Experimentally, MgGeO3 (Pbca) has an optical gap of 5.68 eV (polycrystal, 295 K, diffuse reflectance).
Q: What does DFT-PBEsol give for clinopyroxene magnesium metagermanate?
A: The calculated smallest direct gap is 2.622 eV.

Q: What does DFT (LDA) give for a (110) film of BPC2 (about 11 Å thick ({112} on the underlying tetragonal axes), with Al for the outermost B)?
A: The density of electronic states g(E) within roughly 0.2 eV on either side of the Fermi level is 0.131 states/eV per atom.

Q: What does DFT-PBE give for MnPdNiAl in P4mm?
A: The isotropic aggregate VP is 5.094 km/s, the transverse sound velocity vt of the polycrystalline aggregate is 2.244 km/s and the Debye characteristic temperature from elastic data is 316.2 K.

Task: estimate the DFT-PBEsol result for the (11-20) Ge5SSe2Te2 surface in R3m (4.0-Å-thick slab).
Answer: conduction band minimum below the vacuum level 4.0 eV